Computed values

r2SCAN predicts that hexagonal LiBC (No. 194) (at 6 GPa) has a mean atomic volume of 7.2 A^3/atom.
PET-OMat-S (machine-learned potential) predicts that trigonal zirconium tantalum carbide (ZrTa2C3) (No. 164) has a mean atomic volume of 11.8 A^3/atom.
PBEsol gives trigonal hafnium tantalum carbide (Hf2TaC3) (No. 164) a mean atomic volume of 11.7 A^3/atom.
GFN1-xTB (tight binding) predicts that alpha-Ge has a mean atomic volume of 24.4 A^3/atom. As measured, it has a volume of 22.63 Å³/atom (diffraction).
PBEsol gives cubic La-Zn compound LaZn3 (No. 221) a mean atomic volume of 21.0 A^3/atom.
PBE+D3(BJ) gives B2 LiMg (Pm-3m) a mean atomic volume of 18.7 A^3/atom.
PBEsol predicts that rhombohedral Sb (at 2 GPa) has a mean atomic volume of 28.6 A^3/atom. Measurements on Sb (R-3m) at ambient pressure find a volume of 30.14 Å³/atom (diffraction).
PBE gives hexagonal VB2 a mean atomic volume of 7.9 A^3/atom. Experimentally, it has a volume of 7.82 Å³/atom (diffraction).
PBEsol predicts that TiCuAl (I4mm) has a mean atomic volume of 14.1 A^3/atom.
GFN1-xTB (tight binding) predicts that cubic Pd (No. 225) (at 10 GPa) has a mean atomic volume of 14.9 A^3/atom. In the lab, Pd (Fm-3m) at ambient pressure shows a volume of 14.71 Å³/atom (diffraction).
PET-OMat-S+D3(BJ) (machine-learned potential) gives Al3P2Sb (I-4m2) (+0.8% biaxial strain in the (001) plane) a mean atomic volume of 23.0 A^3/atom.
PBEsol predicts that rhombohedral MgGeN2 (No. 166) has a mean atomic volume of 9.5 A^3/atom.